DFT results

With DFT-r2SCAN, we obtain for ScMo₂C₃ in Immm a net spin moment of 0.00 μ_B/atom.
With r²SCAN+rVV10, we obtain for Bi₂BrCl₇ in P1 a volume per atom of 29.0 Å³/atom.
With DFT-r2SCAN, we obtain for ZnZr(BO3)2 in R-3 a largest principal effective mass of holes of 2.34 m_e, a splitting between the top two valence bands at the VBM of 0.52 eV, a minimum energy separation to the next conduction band for states near the CBM of 0.02 eV, a smallest energy separation to the next band among states near the valence band maximum of 0.39 eV, a splitting between the spin-up and spin-down conduction band minima of 0.00 eV and a depth of the highest opposite-spin valence state below the valence band maximum of 0.00 eV.
Calculations on Li₂PbO₃ in C2/c with DFT-r2SCAN yield a crystal density of 6.98 g/cm³, a signed distance to the hull of all other phases (positive above) of -36 meV/atom and a cohesive energy of 4.00 eV/atom.
Calculations on KCu2Hg4 in P4/mmm with r²SCAN+rVV10 yield a hyperbolic bandwidth of 1.23 eV, a chroma C* of 5, a lightness L* of 90, an a* (CIE 1976 L*a*b*) of -1, a b* color value (+ yellow, − blue) of 5 and a smallest eigenvalue of the plasma frequency tensor of 2.20 eV.
With r²SCAN+rVV10, we obtain for CsSnCl₃ in Cmc2₁ a calculated bandgap energy of 4.09 eV. In the lab, CsSnCl3 (cubic perovskite, Pm-3m) shows a band gap of 2.83 eV (powder, 300 K, UV-visible diffuse reflectance).
Calculations on TaNbC₂ in R3̄m with isotropic Eliashberg theory in PBEsol yield an isotropic Eliashberg Tc of 8.6 K.
With r²SCAN+rVV10, we obtain for CsAlSiS₄ in C2 a calculated bandgap energy of 3.91 eV.